B2 FeSi, -1.5% uniaxial strain along [001] by MS2 -> density of states within about 0.2 eV of the Fermi level 0.086 states/eV per atom, energy relative to the unstrained cell 3.344 meV/atom, uniaxial stress, positive in tension -7.243 GPa
C10H4Br4N2 (Cc), at 2 GPa by rVV10 (remark: without LO-TO splitting) -> highest zone-center phonon 3151 cm⁻¹
ZnCd3S4 (Pm) by PBEsol -> formation energy -0.7 eV per atom
Sn2GePb (I-42d) by r2SCAN -> lattice constant a 6.456 Å, lattice constant c 12.78 Å, density 6.448 g/cm³, mean distance to the nearest neighbour 2.733 Å, shortest distance from Pb to its first shell of neighbours 2.908 Å, longest distance from Pb to its first shell of neighbours 2.908 Å
cubic Cu3As (Pm-3m, #221) by PET-OMat-S (machine-learned potential) (remark: doubtful: the cell is unstable against strain in DFT) -> elastic constant C11 153.3 GPa, elastic constant C12 7.36 GPa, elastic constant C44 -4.58 GPa
tetragonal Ga2Zr3 (P4/mbm, #127) by r2SCAN -> volume 20 Å³ per atom; vs lab value: volume 19.94 Å³/atom (diffraction)
rhombohedral Zr2WVC4 (R-3m, #166) by MACE-MPA-0 (machine-learned potential) -> elastic constant C44 210.5 GPa, Poisson's ratio (Hill average) 0.267, longitudinal speed of sound in a polycrystal 7.909 km/s, transverse speed of sound in a polycrystal 4.462 km/s, elastic Debye temperature 659.3 K
Be3Zn3Se4Te2 (P3m1) by PET-OMAD-S (machine-learned potential) (remark: without LO-TO splitting) -> highest zone-center phonon 519 cm⁻¹
orthorhombic Co4Ir2MoTa (Cmmm, #65) by PBEsol -> magnetic moment 0.0 μB per atom
monoclinic C10H4As2S2 (P21/c, #14) by rVV10 -> density of states within about 0.4 eV of the Fermi level 0.106 states/eV per atom
monoclinic Sn6Ru5Co (C2/m, #12), +2.4% biaxial strain in the (001) plane, other dimensions held by r2SCAN -> magnetic moment 0.4 μB per atom
hexagonal Bi2Mn6P (P-62m, #189), spins ferromagnetic by r2SCAN (remark: doubtful: it relaxed to a cell whose proportions differ from the given one's by over 8%) -> density of states within about 0.2 eV of the Fermi level 0.324 states/eV per atom, spin polarisation near the Fermi level 72.12 %, largest spin moment on one atom 3.822 μB
tetragonal In2CaSb (P4/mmm, #123), at 4.5 GPa by HISS (remark: doubtful) -> mean Fermi velocity 8.064 10⁵ m/s
tetragonal GaCuPdPt (P4mm, #99) by optB86b-vdW -> volume 14 Å³ per atom
tetragonal ordered Mg0.5Zn0.5O (I-42d, #122), +0.75% biaxial strain in the (001) plane by PBEsol -> electron effective mass 0.27 electron masses
tetragonal WTi2Ge2 (P4/mbm, #127) by PBEsol+DMFT -> calculated band gap 0.0 eV
orthorhombic Al2In2NAs3 (Pmm2, #25) by MACE-MPA-0 (machine-learned potential) -> volume 22 Å³ per atom
orthorhombic Al2GaInCu4S8 (Amm2, #38) by PBEsol -> median energy of the optical transitions 5.157 eV
orthorhombic HgGe2SnSe4 (Cmmm, #65) by r2SCAN -> density 6.782 g/cm³, mean distance to the nearest neighbour 2.872 Å, lattice constant a 8.095 Å, lattice constant b 11.56 Å, lattice constant c 4.082 Å, mean distance from the Se site to its 6 nearest neighbours 2.880 Å
monoclinic ZnSnCd2O4 (P2/m, #10), at 16 GPa by r2SCAN -> density of states within about 0.2 eV of the Fermi level 0.066 states/eV per atom
triclinic C32H22CuN8O4S4 (P1, #1) by rVV10 -> longest distance from S to its first shell of neighbours 1.744 Å
tetragonal ordered Mg1.5Hg0.5Ag (P4/mmm, #123) by r2SCAN -> volume 19 Å³ per atom
UGeS (P4/nmm) by HSEsol -> density of states within about 0.2 eV of the Fermi level 0.276 states/eV per atom, spin polarisation near the Fermi level 12.90 %, largest spin moment on one atom 1.906 μB; vs lab value: ordered moment 1.26 μB (for U, 4 K, neutron powder diffraction)
tetragonal SnNiCu2 (P4/nmm, #129) by PBEsol (remark: without LO-TO splitting) -> highest zone-center phonon 233 cm⁻¹
Mg4Pt2GaSn (P-6m2) by HSE06 -> density of states within about 0.2 eV of the Fermi level 0.145 states/eV per atom
ZrGeO4 (Cm), on the lattice of TiGeO4 by r2SCAN -> mean distance to the nearest neighbour 1.811 Å, mean distance from the Zr site to its first shell of neighbours 2.009 Å
orthorhombic Al6CuNiPt2 (Amm2, #38) by LAK (remark: doubtful: it includes the strain energy of another functional's geometry) -> formation energy -0.6 eV per atom
monoclinic Al4Cu2Co (C2/m, #12), +1% biaxial strain in the (001) plane by HSE06 -> calculated band gap 0.0 eV
tetragonal Ag5Ti2 (I4/mmm, #139) by PBEsol -> volume 17 Å³ per atom
CrMoPt6 (P-6m2) by r2SCAN (remark: doubtful: two programs disagree under PBEsol) -> magnetic moment 0.4 μB per atom
Ni5Co2Ag4 (Cm) by HSE06 -> magnetic moment 0.8 μB per atom
orthorhombic ordered Mg0.2Zn0.8O (Immm, #71) by PBEsol -> formation energy -1.6 eV per atom